Q: What does PW91 give for LiScTe₂ [R3̄m] (remark: doubtful: it includes the strain energy of another functional's geometry)?
A: The ΔEf is -1.20 eV per atom.

Task: estimate the DFT (PBE) result for TiN (titanium nitride) (+2% biaxial strain in the (110) plane).
Answer: atomic volume 9.9 Å3/atom
In experiments on unstrained TiN (Fm-3m), the volume is 9.49 Å³/atom (diffraction).

Q: What does DFT (PBEsol) give for SnSiO₄ [Pc] (+2% biaxial strain in the (001) plane, other dimensions held)?
A: The conduction-band effective mass is 0.64 m₀.

Task: estimate the DFT (PBEsol) result for BaPbHf₂O₆ [Pmm2] (remark: doubtful).
Answer: mh* (harmonic average over directions) 1.545 m₀

Task: estimate the hybrid DFT (HSE06) result for Sc₂InBiO₆ [Cm].
Answer: calculated lowest direct bandgap 3.894 eV

Q: What does rVV10 give for SbBN₂ [C2/m] (-2.4% biaxial strain in the (100) plane)?
A: The strain energy per atom is 19.76 meV per atom and the avg. in-plane stress (+ = tension) is -9.642 GPa.

Task: estimate the rVV10 result for PbSiBi₂ [R3m].
Answer: atomic volume 35.1 Å3/atom

Q: What does PBE0@PBE give for Ga6P2As3Sb [Cm] (+6.75% shear strain between [100] and [010]) (remark: doubtful: a single step from semilocal orbitals may not be sound here)?
A: The calculated bandgap energy is 1.08 eV.

Task: estimate the DFT (PBEsol) result for PbSiGe2 [P3m1] (+3.6% shear strain between [11-20] and [1-100]).
Answer: average distance from each atom to its closest neighbor 2.488 Å, minimum distance from Ge to its nearest neighbors 2.413 Å and longest Ge–neighbour distance in the first coordination sphere 2.724 Å

Task: estimate the mBJ result for In₃GaN₄ [Pm] (+3% uniaxial strain along [010]).
Answer: calculated bandgap energy 1.10 eV

Task: estimate the PET-OMAD-S (machine-learned potential) result for Pb₂ZnN₂ [I4/mmm] (at 10 GPa).
Answer: atomic volume 15.8 Å3/atom

Q: What does LDA+SOC give for α-zirconium?
A: The DOS near EF (about ±0.2 eV) is 1.054 states/eV per atom.

Task: estimate the DFT (PBEsol) result for Li2MnF6 [P42/mnm] (-2.4% biaxial strain in the (001) plane).
Answer: strain component in the direction normal to (001) 1.386 %

Task: estimate the DFT-LDA result for Sn₄Si₃C [Pm].
Answer: ΔEf 0.25 eV per atom

Task: estimate the WC result for Zn4Sb2S [P4/mmm].
Answer: DOS near EF (about ±0.2 eV) 0.366 states/eV per atom

Task: estimate the PET-OMAD-S (machine-learned potential) result for RhTe (rhodium monotelluride) [P6₃/mmc].
Answer: K0 135 GPa